Simulation summary

Formula  Symmetry  System  Method  Remark  E_f [eV atom⁻¹]  experiment
SnGe2SiO8  Pmmn  -  r²SCAN  -  -2.06  -
BaMnPAs  I4/mmm  -  SevenNet-0 (machine-learned potential)  -  -0.75  -
Ta2Se5  Cmmm  -  MS2  doubtful: it includes the strain energy of another functional's geometry  -0.33  -
V3PdZn8  P4/mmm  -  optB88-vdW  not the ground state; doubtful: it includes the strain energy of another functional's geometry  -0.11  -
SnGe  I-4m2  -  GGA-PBEsol  -  0.10  -
Nb2CS MAX phase  P6_3/mmc  -  r2SCAN+rVV10  doubtful: it includes the strain energy of another functional's geometry  -1.01  -
KBiZr2Se6  P4/mmm  -  r²SCAN  doubtful: it includes the strain energy of another functional's geometry  -0.98  -
Cu2IrAg  C2/m  -  TPSS  doubtful: it includes the strain energy of another functional's geometry  0.24  -
AuSb3  P4/mmm  -  optB88-vdW  doubtful: it includes the strain energy of another functional's geometry  0.10  -
SnSiC2  P3m1  P3m1 ordered phase, 38% dissimilar pairs  GGA-PBE  doubtful: it includes the strain energy of another functional's geometry  0.43  -
cubic Laves phase SrPd2  Fd-3m  -  GGA-PBEsol  -  -0.62  -
MgSiN2  R3m  -  r²SCAN  doubtful: it includes the strain energy of another functional's geometry  -0.95  -
KLiBr3  R-3c  -  PET-OMat-S (machine-learned potential)  -  -1.31  -
VTa2N3  P-6m2  -  rSCAN  -  -1.30  -
HfMo3N4  P2/m  -  WC  -  -1.06  -
ZrPdSi2  Pmc2_1  -  GGA-PBE  doubtful: it includes the strain energy of another functional's geometry  -0.54  -
SnSi4C5  R3m  -  WC  doubtful: it includes the strain energy of another functional's geometry  0.04  -
MgCd2HgS4  P3m1  -  r²SCAN  -  -0.86  -
Bi4O4SeTe  C2/m  -  MACE-MPA-0 (machine-learned potential)  -  -1.06  -
HfPtSi2  Pmma  -  GGA-PBE  -  -0.59  -
ferroelectric LiTaO3  R3c  -  SevenNet-l3i5 (machine-learned potential)  -  -2.71  formation enthalpy = -1416 kJ/mol (rhombohedral, powder, 298 K, oxide melt solution calorimetry with thermochemical cycle)
CdZr2NiIn  Cmmm  -  SCAN  doubtful: it includes the strain energy of another functional's geometry  -0.42  -
rock-salt AlP  Fm-3m  -  MACE-MPA-0 (machine-learned potential)  -  -0.34  AlP (F-43m): formation enthalpy = -39.3 kcal/mol (298 K)
KYZr2O6  P4/mmm  -  GGA-PBE  -  -3.24  -
Hf4Se5Te3  Cm  Cm ordered phase, 50% dissimilar pairs  r²SCAN  doubtful: it includes the strain energy of another functional's geometry  -1.31  -
Ni2CoIn3  Cmmm  -  rSCAN  doubtful: it includes the strain energy of another functional's geometry  -0.09  -
HfGeN2  P4/mmm  -  r²SCAN  doubtful: it includes the strain energy of another functional's geometry  -0.62  -
CaTi2SnO6  Fm-3m  -  SevenNet-0 (machine-learned potential)  -  -2.67  -
WHfSe4  Pmn2_1  -  DFT-LDA  -  -0.76  -
3C-SiC  F-43m  -  DFT-LDA  -  -0.28  formation enthalpy = -65.3 kJ/mol, or -0.338 eV/atom (cubic, beta, 298.15 K)
ZrGeO4  P-4m2  -  GGA-PBE  doubtful: it includes the strain energy of another functional's geometry  -2.26  -
Li2Br3  R-3c  -  SevenNet-l3i5 (machine-learned potential)  doubtful: it relaxed to a cell whose proportions differ from the given one's by over 8%  -1.19  -